crystal, symmetry, system, experiment, theory, calculated bandgap energy [eV]
Cs2KOsO6, No. 113, -, -, HSE, 2.70
Mo3GaC2, P-6m2, no spin, -, r²SCAN, 0.00
B1 barium sulfide, -, -, band gap 3.88 eV, r2SCAN+rVV10, 2.50
Ga2SbAs, No. 33, -, "GaAs0.5Sb0.5 (alloy, F-43m): band gap 0.81 eV", G0W0 with spin-orbit coupling, 0.97
SnGe5Si, No. 2, -, -, r²SCAN, 0.28
Li6BeV3O3H6F23, No. 146, start: r²SCAN, -, GW (G₀W₀@r2SCAN), 8.84
Hf12Zr3CrC16, No. 229, -, -, r²SCAN, 0.00
VCrZn, No. 129, -, -, r²SCAN, 0.00
zinc orthophosphate, No. 64, -, -, r²SCAN, 3.92
InMo3N5, No. 194, -, -, r²SCAN, 0.00
Cs2NiAs2, No. 14, -, -, HSE, 0.00
Rb2AgO(NO3), P21, -, -, HSE, 2.20